Calculated properties

formula & symmetry & system & functional & remark & result & measured \\
\hline
Ni₈Zn₃Hg₃Ge₂ & Amm2 & - & DFT (PBEsol) & - & mean density of states in a window of roughly ±0.4 eV centred on EF 0.582 states/eV per atom & - \\
Ti₄Mo₃Al₉ & P4/mmm & tungsten at the titanium position (W_Ti) (site 2 of 3), substitution level 1/8 & HSE06 hybrid DFT & - & mean density of states in a window of roughly ±0.4 eV centred on EF 0.405 states/eV per atom & - \\
rhombohedral LaFeO₃ & R3̄c & - & HSEsol & - & maximum local spin moment 4.241 μB & LaFeO3 (orthorhombic perovskite, Pnma): ordered moment 4.6 μB (for Fe) \\
CaAg₂Zn₂ & I4/mmm & - & DFT (PBEsol) & - & minimum optical phonon frequency ω_min at the Γ point (imaginary modes negative) 48.67 cm-1 & - \\
α-UH₂O₄ & - & neutral uranium vacancy (V_U), vs. pure elements, 56 atoms/cell & r2SCAN meta-GGA & - & defect formation enthalpy ΔHf 16.50 eV & - \\
Ta₃V₂Si & Cmmm & - & PET-OMat-S (machine-learned potential) & - & enthalpy of formation -0.16 eV per atom & - \\
AlSiP₃ & Pnma & (100) face, 5.9 Å thick film & SCAN & doubtful: the cells may differ in a second way, such as a distortion that only some of them made, so their differences needn't come from the stated change & conduction band minimum below the vacuum level 3.97 eV & - \\
TiCrCl₆ & - & 2D form & DFT (PBEsol) & doubtful: the cell and its end members may not have kept one structure & mixing energy relative to isostructural CrCl₃ and TiCl₃ sheets 17.34 meV atom⁻¹ & - \\
ZrTi₂PdO & I4/mcm & - & r2SCAN meta-GGA & - & cell length a 5.626 Å; c-axis lattice parameter 9.267 Å & - \\
IrCo₂Ni & P6̄m2 & (112̄0) face, 6.5 Å thick film & r2SCAN+rVV10 & - & total magnetic moment per atom 1.37 Bohr magnetons per atom & - \\
CsRbTeSe & P3m1 & arsenic at the tellurium position (As_Te), substitution level 1/9 & TM & doubtful: it includes the strain energy of another functional's geometry & energy of substitution 1.61 eV & - \\
Fe₅Pt₂PdNi₂ & P4/mmm & - & r2SCAN meta-GGA & - & mean density of states in a window of roughly ±0.4 eV centred on EF 0.669 states/eV per atom; electron spin polarization in an energy window around EF -57.85 %; maximum local spin moment 3.246 μB & - \\
MgLaCdIn & F4̄3m & - & r2SCAN meta-GGA & - & cell length a 7.477 Å; mass density 6.205 g cm⁻³; mean NN distance 3.238 Å; mean separation ⟨d⟩ between cadmium and its 8 closest neighbors 3.238 Å & - \\
Pt₃Cu₈ & C2/m & cobalt at the platinum position (Co_Pt) (next to 11 Cu and 1 Pt), substitution level 1/9 & r2SCAN meta-GGA & - & cell length a 8.179 Å; unit-cell edge length b 3.703 Å; c-axis lattice parameter 9.441 Å; ⟨d⟩ from the doped site to its 12 NNs 2.577 Å; relative change in volume per atom -0.816 % & - \\
BeSiSb₂ & I4̄2d & - & SevenNet-l3i5+D3(BJ) (machine-learned potential) & without LO-TO splitting & ω_max(Γ) 491 cm-1 & - \\
Ga5AlN6 & Pmm2 & Hg substituting for Ga (site 1 of 3), 1 in 20 & DFT (PBEsol) & - & energy of substitution 5.01 eV & - \\
Tl₂Cu₂ZrS₄ & C2/m & neutral antisite sulfur on the copper sublattice (S_Cu), vs. pure elements, 27 atoms/cell & DFT (PBEsol) & - & defect formation enthalpy ΔHf 1.39 eV & - \\
Hf₃Mn₈Al & P3m1 & neutral hafnium vacancy (V_Hf) (next to 4 Hf and 12 Mn), 36-atom simulation cell & DFT (PBEsol) & - & mean density of states in a window of roughly ±0.4 eV centred on EF 1.168 states/eV per atom; electron spin polarization in an energy window around EF 1.54 % & - \\
Sr₂Bi₃ & Immm & - & DFT (PBEsol) & - & incompressibility 38 GPa & - \\
Zr3AuC & Cmcm & neutral H interstitial, 30-atom cell, from the pure elements & DFT (PBEsol) & - & defect formation enthalpy ΔHf -0.93 eV & - \\
Cs₂CaI₄ & I4/mmm & (100) face, 15.1 Å thick film & r2SCAN+D3(BJ) & - & ionization energy 5.67 eV & - \\
SnGeSi₄ & I4̄m2 & bismuth at the tin position (Bi_Sn), substitution level 1/5 & MACE-MPA-0 (machine-learned potential) & - & energy of substitution 0.75 eV & - \\
Lu₄PdAuCu₂ & Pm & - & vdW-DF-cx & - & computed electronic band gap 0.00 eV & - \\
pyrite-type SnO2 & Pa-3 & Mg substituting for Sn, 1 in 16 & DFT (PBEsol) & - & energy of substitution 1.75 eV & - \\